Simulation summary

[HSE06] MgCd₂S₃ (magnesium cadmium sulfide) in P3m1, no. 156, -2% biaxial strain in the (0001) plane: theoretical band gap Eg = 2.50 eV
[MGGAC] ordered Sn₀.₁Ge₀.₃Si₀.₆ in I4̄m2, no. 119: theoretical band gap Eg = 0.95 eV
[r2SCAN+SOC] Pb4SSeTe2 in Pmm2: heat of formation = -0.47 eV atom⁻¹
[PBEsol] Sr₂CaTe₃ (strontium calcium telluride) in P3̄m1, no. 164: heat of formation = -1.70 eV atom⁻¹
[HSE06] Ba₆S₅Te in C2/m, no. 12: theoretical minimum direct band gap = 2.979 eV
[LDA] MgGeSe₂ in R3̄m, no. 166 (remark: doubtful: it includes the strain energy of another functional's geometry): heat of formation = -0.71 eV atom⁻¹
[vdW-DF-C09] Cs₂MgI₄ (cesium magnesium iodide) in I4/mmm, no. 139: effective mass of electrons = 0.44 m0
[SOGGA] ScAg5Si in P4/mmm: heat of formation = 0.01 eV atom⁻¹
[PET-OMat-S (machine-learned potential)] intermetallic V₄Mn₅Os in Cmmm, no. 65: isotropic aggregate VS = 3.352 km/s, Debye temperature ΘD from the average sound velocity = 482.4 K
[MACE-MPA-0 (machine-learned potential)] NaLi4NBr2 in R-3m: B0 = 36 GPa
[r²SCAN] ordered Mo₀.₃₇₅W₀.₆₂₅ in C2, no. 5, on the lattice of Nb3W5: mean nearest-neighbour distance = 2.777 Å, average of the 8 shortest interatomic distances from the Mo site = 2.781 Å
[r²SCAN] Sc₂TiN₂ (scandium titanium nitride) in R3̄m, no. 166, on the lattice of Sc2ZrN2: DOS within ~0.2 eV of EF = 0.486 states/eV per atom, ħω_p (directional average) = 2.404 eV, intraband plasma frequency ωp (E ∥ ab) = 2.759 eV, c-axis Drude plasma frequency = 1.455 eV, (ρλ)_avg over directions = 29.18 10⁻¹⁶ Ω m², basal-plane ρλ = 21.71 10⁻¹⁶ Ω m²
[DD-r2SCANH] tetragonal LaVO4 in I41/amd: theoretical band gap Eg = 5.45 eV; vs experimental value: LaVO4 (monoclinic monazite, P21/c): band gap 3.5 eV (powder)
[HSE06] In₆PSb₅ in C222, no. 21: theoretical band gap Eg = 0.31 eV
[PBEsol] Mg₄PbTe₃Se₂ in C2/m, no. 12 (remark: doubtful): effective mass of electrons = 0.38 m0
[r2SCAN0] PbGeSTe in Cm, no. 8: theoretical band gap Eg = 1.47 eV
[rVV10] CaCsSCl in R3m, on the lattice of CaTlSCl: theoretical band gap Eg = 2.96 eV
[HSE12s] intermetallic MgNi₂Al in P4/mmm, no. 123, +2.25% uniaxial strain along [110] (remark: without LO-TO splitting): ω_max(Γ) = 324 cm-1
[LAK] Ti₂InC (titanium indium carbide) in R3m, no. 160: theoretical band gap Eg = 0.00 eV; vs experimental value: Ti2InC (P63/mmc): band gap 0 eV (a metal, no gap)
[GLLB-SC] zinc-blende CdTe, +2% biaxial strain in the (111) plane: theoretical band gap Eg = 1.11 eV; vs experimental value: unstrained CdTe (β, F-43m): band gap 1.44 eV (300 K)
[SevenNet-0 (machine-learned potential)] TaIrAu in Imm2 (remark: doubtful: it relaxed to a cell whose proportions differ from the given one's by over 8%): heat of formation = -0.34 eV atom⁻¹
[Stillinger-Weber (force field)] ordered HgSe₀.₅Te₀.₅ in R3m, no. 160: cell volume per atom = 30.8 A^3/atom
[HSE06] LiInS₂ (lithium indium sulfide) in P3̄m1, no. 164: cell volume per atom = 18.8 A^3/atom; vs experimental value: LiInS2 (Pna21): volume 22.43 Å³/atom (diffraction)
[LAK] intermetallic MgPt₂Al in P4/mmm, no. 123: DOS within ~0.2 eV of EF = 0.220 states/eV per atom